First-principles data

* trigonal NbSn₂Na₃N₄ [P3̄m1]: r2SCAN ΔEf -0.46 eV/atom
* monoclinic Ti₂ThN₄ [P2₁]: r2SCAN ΔEf -1.72 eV/atom
* cubic BiCoSc [F4̄3m]: r2SCAN net spin moment 0.00 Bohr magnetons per atom
* monoclinic V₂MgO₆ [C2/m]: PBE theoretical density 2.98 g/cc, energy relative to the most stable decomposition products -1 meV atom⁻¹, cohesive energy (E_coh) 5.91 eV/atom
* orthorhombic KCN [Imm2]: r2SCAN+rVV10 theoretical E_gap 5.88 eV
* monoclinic MnK₃O₃ [P2₁/c]: r2SCAN+U ΔEf -1.71 eV/atom
* Cs2Al2Sb2O7 [P-3m1]: r2SCAN+rVV10 net spin moment 0.00 Bohr magnetons per atom
* Ta6Ni5B4 [Imm2]: PBE theoretical density 12.98 g/cc, energy relative to the most stable decomposition products 55 meV atom⁻¹, cohesive energy (E_coh) 7.06 eV/atom, N(EF) 0.56 per eV per atom
* monoclinic FeMnSrO₄ [Cc]: r2SCAN theoretical density 4.31 g/cc, energy relative to the most stable decomposition products 110 meV atom⁻¹, cohesive energy (E_coh) 5.20 eV/atom
* monoclinic H₃OGeF₅ [P2₁]: HSE06 theoretical Eg^dir 7.94 eV
* tetragonal Hg₄CsCl₅ [P4/nmm]: r2SCAN+rVV10 ΔEf -0.98 eV/atom
* orthorhombic Mo₄GaSe₈ [Imm2]: PBE volume per atom 20.9 Å3/atom; vs lab value: volume = 20.20 Å³/atom (45 K, diffraction)
* monoclinic LaNCl [C2/m]: r2SCAN+rVV10 net spin moment 0.00 Bohr magnetons per atom
* hexagonal Ni₉Li₃BC₂ [P6̄2m]: r2SCAN net spin moment 0.00 Bohr magnetons per atom
* tetragonal LiO₂ [I4/mmm]: r2SCAN+rVV10 (remark: the magnetic order is undecided) maximum on-site magnetic moment 0.36 μ_B, saturation magnetisation μ_0M_s 0.40 T, absolute value of the spin polarization at EF 100 %, energy gain of the FM state over the most stable alternative spin configuration 0.3 meV per magnetic atom
* orthorhombic HfBaSe₂S [Pnma]: r2SCAN+rVV10 net spin moment 0.00 Bohr magnetons per atom
* TaFeP [F-43m]: r2SCAN theoretical density 10.55 g/cc, energy relative to the most stable decomposition products 171 meV atom⁻¹, cohesive energy (E_coh) 5.90 eV/atom
* hexagonal PbCaBa [P6₃/mmc]: HSE06 theoretical E_gap 0.00 eV
* cubic RhCaSb [P2₁3]: r2SCAN theoretical density 5.80 g/cc, energy relative to the most stable decomposition products 152 meV atom⁻¹, cohesive energy (E_coh) 4.11 eV/atom, N(EF) 0.30 per eV per atom
* tetragonal CuTlSe [P4/nmm]: HSE06 net spin moment 0.00 Bohr magnetons per atom
* rhombohedral LaKF₄ [R3̄m]: HSE06 theoretical E_gap 8.73 eV
* triclinic TiRb₂Sb₂S₆ [P1̄]: r2SCAN+rVV10 theoretical density 3.65 g/cc, energy relative to the most stable decomposition products 31 meV atom⁻¹, cohesive energy (E_coh) 3.80 eV/atom
* monoclinic Mn₂CuF₆ [P2₁/c], element: Mn: r2SCAN+U (U by linear response) electronic band gap from r²SCAN with its own on-site U and no intersite V 3.16 eV
* alpha-Zr₂N₂S: HSE06 volume per atom 14.4 Å3/atom; vs lab value: volume = 14.43 Å³/atom (diffraction)
* tetragonal K₃ON₃ [P4/mmm]: r2SCAN+rVV10 ΔEf -0.58 eV/atom
* orthorhombic MnBr₂·2H₂O [Immm]: r2SCAN+rVV10 net spin moment 0.00 Bohr magnetons per atom
* tetragonal Os₂Ru₄Nd₃P₆ [I4/mmm]: r2SCAN volume per atom 16.6 Å3/atom
* ThFe5 [P6/mmm]: r2SCAN volume per atom 15.3 Å3/atom; vs lab value: volume = 15.34 Å³/atom (diffraction)
* rhombohedral LuCl₃ [R3̄]: DD-r2SCANH with spin-orbit coupling bandgap difference (lowest direct − fundamental, DD-r2SCANH) 0.26 eV
* monoclinic WTeO₆ [P2₁/c]: r2SCAN net spin moment 0.00 Bohr magnetons per atom
* tetragonal MoCrSr₂O₆ [I4/m], double counting: following, kelvin: 600: PBEsol+DMFT at 600 K magnetic-ion contribution to the states at the poorer edge of that gap 0.0 %
* monoclinic ordered Zr₀.₅Ti₀.₅Se₂ [P2/m]: r2SCAN+rVV10 volume per atom 23.9 Å3/atom; vs lab value: volume = 23.13 Å³/atom (diffraction)